Calculated properties

[HSE06@PBE] wurtzite ZnSe (P63mc): theoretical energy gap = 2.4 eV; vs experimental value: band gap = 2.87 eV (at 15 K, by transmission spectroscopy, on a single crystal)
[r2SCAN+rVV10] SnTiTe4 (P-3m1, no. 164): volume per atom = 30 Å³ per atom
[PBEsol] SrPbRu2O6 (I-42m, no. 121): unit cell dimension a = 5.495 Å, lattice parameter c = 7.940 Å, D_calc = 8.215 g/cm3, mean distance to the closest neighbouring atom = 2.090 Å, minimum distance from O to its nearest neighbors = 1.981 Å, maximum distance from O to its first-shell neighbors = 1.985 Å
[MACE-MPA-0 (machine-learned potential)] ordered Ta0.25Nb0.75As0.25P0.75 (Pmm2, no. 25), uniaxial strain ε = -1.5% along [100]: strain energy = 3.154 meV atom⁻¹, uniaxial tensile stress (negative in compression) = -4.224 GPa
[PBE] ordered Hf0.25Zr0.25Ti0.5O2 (Pm, no. 6), +2% biaxial strain parallel to (001): volume per atom = 12 Å³ per atom
[PBE] Sc2Al5BN8 (P3m1, no. 156): unit cell dimension a = 3.168 Å, lattice parameter c = 20.34 Å, D_calc = 3.265 g/cm3, mean distance to the closest neighbouring atom = 1.866 Å
[vdW-DF-C09] iron diantimonide (FeSb2) (Pnnm, no. 58) (remark: doubtful): mean density of states in a window of roughly ±0.2 eV centred on E_F = 0.569 states/eV per atom
[r²SCAN] InGaAsSb (Pm): volume per atom = 29 Å³ per atom
[rSCAN] fcc silver: volume per atom = 17 Å³ per atom; vs experimental value: volume = 16.87 Å³/atom (diffraction)
[PET-MAD-S 1.6 (machine-learned potential)] alpha-quartz silica (P3221, no. 154), +1.5% biaxial strain parallel to (11-20): volume per atom = 13 Å³ per atom; vs experimental value: unstrained SiO2 (P3221): volume = 12.56 Å³/atom (diffraction)
[LAK] epsilon-iron monosilicide: theoretical E_g (direct) = 0.579 eV; vs experimental value: smallest direct gap = 0.07 eV (cubic FeSi (B20), single crystal, 7 K, spectroscopic ellipsometry)
[GFN1-xTB (tight binding)] ordered Si0.5Ge0.5 (P3m1, no. 156), (10-10) plane strained biaxially by +2%, remaining dimensions unchanged (remark: doubtful: the gap is so narrow that the bands may be inverted): electron band mass = 0.34 m_e
[PBE] Ir5NiIn2C2 (P4/mbm, no. 127): volume per atom = 14 Å³ per atom
[PET-OMat-S (machine-learned potential)] ordered InSe0.5S0.5 (Pmn21, no. 31), 6 GPa: volume per atom = 22 Å³ per atom
[HSE06] ordered In0.5Ga0.5Sb (P3m1, no. 156), shear strain of +1.5% between the [11-20] and [1-100] directions (remark: doubtful: the step to a band edge, which was taken from another method's bands, may not hold here): theoretical energy gap = 0.0 eV; vs experimental value: unstrained In0.5Ga0.5Sb (alloy, F-43m): band gap = 0.34 eV
[r²SCAN] Na3AgO (Pm-3m, no. 221) (remark: doubtful: the result may have an error that comes from the set-up or the analysis; without LO-TO splitting): highest-frequency Γ mode without LO–TO splitting = 374 cm⁻¹
[SevenNet-l3i5 (machine-learned potential)] In3N2As (Imm2, no. 44), +1% biaxial strain parallel to (001): volume per atom = 20 Å³ per atom
[PBE] IrRh2Al (P4/mmm) (remark: doubtful: it includes the strain energy of another functional's geometry): heat of formation = -0.4 eV/atom
[PBEsol] Co3NiCu4 (C2, no. 5), -0.5% biaxial strain parallel to (100): magnetic moment per atom = 0.6 μB/atom
[LDA (VWN)] CuPt-ordered In0.5Ga0.5P (R3m, no. 160), +2% biaxial strain parallel to (0001): theoretical energy gap = 0.3 eV; vs experimental value: unstrained In0.5Ga0.5P (CuPt-ordered, R3m): band gap = 1.85 eV (298 K, ordered alloy, smallest gap observed)
[revPBE] Hf2ZrCN2 (I4/mmm, no. 139), -2.4% biaxial strain parallel to (001): theoretical energy gap = 0.0 eV
[PBE] ordered GaP0.4As0.4Sb0.2 (I-4m2, no. 119) (remark: doubtful: the gap is so narrow that the bands may be inverted): harmonic average of the effective mass of holes over crystal directions = 0.061 m_e
[PBEsol] Pb7SeTe6 (C2/m, no. 12), +1.6% biaxial strain parallel to (001): volume per atom = 33 Å³ per atom
[PBE] VMo2CrN4 (P-6m2, no. 187), keeping the TaMo2CrN4 lattice (remark: doubtful): mean density of states in a window of roughly ±0.2 eV centred on E_F = 0.511 states/eV per atom
[PBEsol] wolframite-type scandium niobate: avg. NN distance at the Sc site (8 neighbors) = 2.376 Å
[MACE-MPA-0 (machine-learned potential)] MnZnSSe (Cm, no. 8): volume per atom = 23 Å³ per atom
[GW (G0W0 from LDA)] ordered W0.5Mo0.5S1.5Te0.5 (P3m1, no. 156), -1.5% biaxial strain parallel to (0001): theoretical energy gap = 1.0 eV
[PET-OMat-S (machine-learned potential)] rock-salt scandium nitride, -1.5% biaxial strain parallel to (001): minimum optical phonon frequency ω_min at the Γ point (imaginary modes negative) = 237.1 cm⁻¹
[PET-OMat-S (machine-learned potential)] ZnTiNiO4 (Imma, no. 74): G_VRH = 71.23 GPa, modulus of elasticity (Hill average) = 186.3 GPa
[PBEsol] cadmium sulphide (CdS), atomically thin sheet: conduction band minimum below the vacuum level = 4.5 eV
[PBE] InVC2 (P3m1, no. 156), uniaxial strain ε = +2% along [0001]: strain energy = 2.801 meV atom⁻¹, uniaxial tensile stress (negative in compression) = 3.006 GPa
[LDA] PtGeSi (I-4m2) (remark: doubtful: it includes the strain energy of another functional's geometry): heat of formation = 0.0 eV/atom